DFT results

Ca1 O6 Sb2 [C2/m, monoclinic], on the lattice of CaV2O6 / DD-RSH-CAM+SOC / theoretical electronic band gap 5.0 eV; vs measured: unstrained Ca1 O6 Sb2 (layered structure, P-31m): band gap = 3.6 eV
Mg7 Se2 Te5 [R3m, rhombohedral], +1.8% shear strain between [11-20] and [0001] / DFT (PBEsol) / theoretical electronic band gap 1.8 eV
B1 Co1 [P6_3/mmc, hexagonal], on the lattice of IrB / r²SCAN+SOC / theoretical electronic band gap 0.0 eV; vs measured: unstrained B1 Co1 (Pnma): band gap = 0 eV (a metal, no gap)
C1 O3 Sb1 [R-3m, rhombohedral] / HSE06+D3 / theoretical electronic band gap 2.7 eV
GaAl3N4 [Amm2], -1% biaxial strain in the (001) plane / GLLB-SC / theoretical electronic band gap 5.3 eV; vs measured: Al0.75Ga0.25N (alloy, wurtzite, P63mc): band gap = 5.25 eV (film, 300 K, deep-UV photoluminescence)
Au2 P1 Rb1 Se4 [I222, orthorhombic], at 1.5 GPa / DD-RSH-CAM / theoretical electronic band gap 2.1 eV
C3 Mo4 Si1 [Pmm2, orthorhombic] / HISS+SOC / theoretical electronic band gap 0.0 eV
NaRhSe2 [R-3m] / hybrid DFT (HSE06) / theoretical electronic band gap 1.6 eV